Computed values

formula & symmetry & system & theory & remark & result & observed \\
\hline
Cu5Ge & R32 & - & r2SCAN+D3(BJ)-ATM & - & volume 11.9 Å³/atom & - \\
monoclinic HfPt2Ge3 & #6 & - & PET-OMat-S (machine-learned potential) & doubtful: it relaxed to a cell whose proportions differ from the given one's by over 8% & lowest optical phonon at the zone centre (negative if imaginary) 52.66 cm⁻¹ & - \\
hexagonal Cr2CSn & #194 & on the lattice of V2CSn & DFT (r2SCAN) & - & net magnetic moment 1.24 μB/atom & - \\
zincblende aluminum nitride & - & -3% uniaxial strain along [110] & CHGNet 0.3.0 (machine-learned potential) & - & volume 10.5 Å³/atom & unstrained AlN (P63mc): volume = 10.43 Å³/atom (diffraction) \\
Zn2OS & I-42d & -1.2% biaxial strain in the (100) plane & BEEF-vdW & - & volume 16.0 Å³/atom & - \\
rutile osmium dioxide & - & +5.4% shear strain between [110] and [001] & r2SCAN-L & - & density of states within about 0.2 eV of the Fermi level 0.472 states/eV per atom; energy relative to the unstrained cell 10.37 meV/atom; shear stress 5.613 GPa & - \\
trigonal Rb2AgIrCl6 & #164 & - & hybrid DFT (HSE06) & - & theoretical band gap 3.48 eV & - \\
cubic TiAuIn & #216 & - & DFT (PBEsol) & - & hole mass (harmonic mean over directions) 0.967 m_e; shear modulus (Hill average) 46.28 GPa; Young's modulus (Hill average) 123.0 GPa; elastic constant C11 164.7 GPa; elastic constant C12 96.67 GPa & - \\
MgI2 & R-3m & - & PET-MAD-S 1.6+D3(BJ) (machine-learned potential) & - & mean lattice thermal conductivity at 300 K 2.751 W/(m K); lattice thermal conductivity across the c axis at 300 K 3.770 W/(m K); lattice thermal conductivity along the c axis at 300 K 0.714 W/(m K); mean lattice thermal conductivity at 300 K with a single isotope of each element 2.753 W/(m K) & - \\
tetragonal Pt4NiAu & #123 & - & MACE-MPA-0 (machine-learned potential) & - & elastic constant C44 63.48 GPa; Poisson's ratio (Hill average) 0.379; longitudinal speed of sound in a polycrystal 3.973 km/s; transverse speed of sound in a polycrystal 1.754 km/s; elastic Debye temperature 237.4 K & - \\
hexagonal Ta4ZrVN6 & #174 & on the lattice of Ta4NbVN6 & hybrid DFT (HSE06) & - & density of states within about 0.4 eV of the Fermi level 0.129 states/eV per atom & - \\
cubic Fr2LuAgBr6 & #225 & - & TASK & - & hole mass (harmonic mean over directions) 0.794 m_e & - \\
InGaB3As5 & Cm & - & r2SCAN+D3(BJ)-ATM & - & theoretical band gap 0.40 eV & - \\
tetragonal V5Mo2 & #139 & at 10 GPa & HSE03 & - & density of states within about 0.2 eV of the Fermi level 0.952 states/eV per atom & - \\
trigonal InCdVBr6 & #149 & on the lattice of InMnVBr6 & PBEsol+DMFT & - & largest lasting moment of a d shell in the paramagnet 3.025 μB; largest instantaneous moment of a d shell 3.158 μB & - \\
tetragonal CsAgCdTe2 & #119 & - & DFT (r2SCAN) & - & theoretical smallest direct gap 1.430 eV & - \\
SrScZn2Ga2 & P-3m1 & on the lattice of SrYZn2Ga2 & r2SCAN+rVV10 & - & density of states within about 0.2 eV of the Fermi level 0.389 states/eV per atom & - \\
tetragonal Cs2NaTaSe4 & #121 & - & LDA+SOC & - & volume 31.9 Å³/atom & - \\
orthorhombic AgC2N3 (silver dicyanamide) & #62 & -2% uniaxial strain along [001] & DFT (PBEsol) & doubtful: the cell isn't fully relaxed & volume 15.2 Å³/atom & unstrained AgC2N3 (Pnma): volume = 14.53 Å³/atom (diffraction) \\
hexagonal KScPo2 & #194 & - & PET-MAD-S 1.6 (machine-learned potential) & without LO-TO splitting & highest zone-center phonon frequency 228 cm-1 & - \\
hexagonal Ti3IrGa5 & #189 & - & hybrid DFT (HSE06) & - & theoretical band gap 0.00 eV & - \\
CdSiF6 & R-3 & +1% biaxial strain in the (10-10) plane & SevenNet-0 (machine-learned potential) & without LO-TO splitting & highest zone-center phonon frequency 671 cm-1 & - \\
monoclinic ScLu2AlO6 & #12 & - & MACE-MPA-0 (machine-learned potential) & - & shear modulus (Hill average) 38.37 GPa; Young's modulus (Hill average) 107.1 GPa; Poisson's ratio (Hill average) 0.395; longitudinal speed of sound in a polycrystal 5.389 km/s; transverse speed of sound in a polycrystal 2.244 km/s; elastic Debye temperature 336.9 K & - \\
rhombohedral Pb4STe3 & #160 & - & DFT (PBEsol) & - & theoretical band gap 0.37 eV & - \\